formula & space group & system & method & remark & result & experiment \\
\hline
Ni4Ca2SrBaSi4 & I4mm & - & OFR2 & - & density of states within about 0.4 eV of the Fermi level 0.687 states/eV per atom; energy of mixing from BaCaNi2Si2 and SrCaNi2Si2 in the P4mm structure -0.200 meV/atom & - \\
Mo4As7P & P3m1 & - & PET-OMAD-S (machine-learned potential) & - & shear modulus (Hill average) 36.49 GPa; Young's modulus (Hill average) 97.70 GPa; highest zone-centre vibration of the computed cell 416.5 cm⁻¹; energy of mixing from MoAs2 and MoP2 in the P-6m2 structure 0.820 meV/atom; Poisson's ratio (Hill average) 0.339; longitudinal speed of sound in a polycrystal 4.572 km/s & - \\
Zn4MgSe4Te & Imm2 & - & PBE0 & - & calculated band gap 2.71 eV & - \\
KAgC2 (potassium silver carbide) & P4/mmm & - & PBEsol & doubtful: it relaxed to a cell whose proportions differ from the given one's by over 8% & mean electronic relative permittivity 3.541; long-wavelength refractive index (mean over directions) 1.882; birefringence (extraordinary less ordinary index) 0.534 & - \\
Ni6Ga4AlSi (nickel gallium aluminum silicide) & I4/mmm & - & r2SCAN & - & density 8.135 g/cm³; mean distance to the nearest neighbour 2.455 Å; lattice constant a 4.014 Å; lattice constant c 17.39 Å; mean distance from the Si site to its 14 nearest neighbours 2.607 Å & - \\
CH5NO2 & Pc & at 1 GPa & rVV10 & - & lowest optical phonon at the zone centre (negative if imaginary) 56.92 cm⁻¹ & - \\
α-Li2O & - & under uniaxial strain of +1% in the [001] direction, other dimensions fixed & PBEsol+D3(BJ) & - & calculated band gap 4.92 eV & unstrained Li2O (Fm-3m): optical gap 6.6 eV (optical absorption) \\
MgCd2HgSe4 (magnesium cadmium mercury selenide) & I-42m & (001) biaxial strain, ε = -1.2% & PBEsol & - & volume 27.6 Å³/atom & - \\
Y-Al compound YAl3 & R-3m & - & MS-B86bl & - & density of states within about 0.4 eV of the Fermi level 0.317 states/eV per atom & - \\
Pt7Zn & Fm-3m & - & MS2 & doubtful & density of states within about 0.2 eV of the Fermi level 1.025 states/eV per atom & - \\
Li2KPS4 & I-42m & - & PBEsol & - & formation energy -1.01 eV/atom & - \\
KSnS3 (potassium tin sulfide) & P-1 & (001) biaxial strain, ε = -1.5% & r2SCAN+D3(BJ)-ATM & - & volume 26.1 Å³/atom & - \\
ordered Si0.5Sn0.5 & P63mc & - & TPSS & - & volume 27.5 Å³/atom & - \\
Mg-Ti-Cu-Zn compound MgTiCuZn & F-43m & - & PET-MAD-S 1.6 (machine-learned potential) & - & shear modulus (Hill average) 48.57 GPa; Young's modulus (Hill average) 125.3 GPa; elastic constant C11 137.3 GPa; elastic constant C12 80.86 GPa; elastic constant C44 69.82 GPa; Poisson's ratio (Hill average) 0.290 & - \\
Ba2SrWO6 & C2/m & - & PBEsol & - & volume 15.5 Å³/atom & - \\
NiAlF6 (nickel aluminum fluoride) & C2/m & - & PBEsol+SOC & - & net magnetic moment 0.13 μB/atom & - \\
CaY2O4 (calcium yttrium oxide) & Fd-3m & - & PBEsol & - & static dielectric constant 13.5 & - \\
BeTe & P-3m1 & - & HSE06+D3 & - & density 4.848 g/cm³; mean distance to the nearest neighbour 2.437 Å; lattice constant a 3.919 Å; lattice constant c 7.038 Å; mean distance from the Te site to its 4 nearest neighbours 2.453 Å & BeTe (zincblende, F-43m): density 5.09 g/cm³ (calculated density) \\
In2Lu2Se5S & Cm & - & HSE06+D3(BJ) & - & calculated band gap 1.41 eV & - \\
Zn2Ag4Si2Se3S5 & P1 & under uniaxial strain of +4.5% in the [100] direction, other dimensions fixed & GW (G0W0@r2SCAN) & - & calculated smallest direct gap 2.424 eV & - \\
NaCl-type SrS & - & - & rSCAN & - & calculated band gap 2.92 eV & band gap 4.3 eV (face-centred cubic) \\
CsInCdBr6 & P312 & - & HSE06 & without LO-TO splitting & highest zone-center phonon frequency 184 cm-1 & - \\
Bi2WO6 (bismuth tungsten oxide) & Aea2 & at p = 8 GPa & DD-PBE0+SOC & - & calculated band gap 2.89 eV & - \\
BaPbWO6 (barium lead tungsten oxide) & P312 & - & MS1 & - & formation energy -1.97 eV/atom & - \\
Sn2PbSi (tin lead silicide) & C2 & - & PBEsol & - & density of states within about 0.2 eV of the Fermi level 0.092 states/eV per atom; shear modulus (Hill average) 21.72 GPa; Young's modulus (Hill average) 56.09 GPa; Poisson's ratio (Hill average) 0.291; longitudinal speed of sound in a polycrystal 3.463 km/s; transverse speed of sound in a polycrystal 1.879 km/s & - \\
Mg-Ni-Pt-Pd compound Mg6NiPtPd4 & I4/mmm & under uniaxial strain of +1.6% in the [001] direction, other dimensions fixed & r2SCAN & without LO-TO splitting & highest zone-center phonon frequency 323 cm-1 & - \\
Cu2Zn4AlSi & P-6m2 & - & HSE06 & - & density of states within about 0.2 eV of the Fermi level 0.248 states/eV per atom & - \\
CsCaLaCl6 (cesium calcium lanthanum chloride) & P312 & - & LDA & doubtful: it relaxed to a cell whose proportions differ from the given one's by over 8% & hole mass (harmonic mean over directions) 2.076 m_e; shear modulus (Hill average) 4.72 GPa; Young's modulus (Hill average) 12.61 GPa; elastic constant C11 30.27 GPa; elastic constant C12 20.19 GPa & - \\
ordered Mo0.5W0.5O3 & P4/n & - & PBEsol & - & lowest optical phonon at the zone centre (negative if imaginary) -186.1 cm⁻¹ & - \\
Hf-In-Pt compound HfIn2Pt2 & C2/m & - & LDA & - & calculated band gap 0.00 eV & - \\
Ti-Co-Ni-Al compound TiCoNiAl3 & I4/mmm & - & r2SCAN & - & spin polarisation near the Fermi level 5.10 %; highest zone-centre vibration of the computed cell 382.1 cm⁻¹; largest spin moment on one atom 1.099 μB & - \\
SrNiSi (strontium nickel silicide) & P4/nmm & (001) biaxial strain, ε = +1% & r2SCAN & - & density of states within about 0.2 eV of the Fermi level 0.594 states/eV per atom; energy relative to the unstrained cell 1.753 meV/atom; mean in-plane stress, positive in tension 0.925 GPa & - \\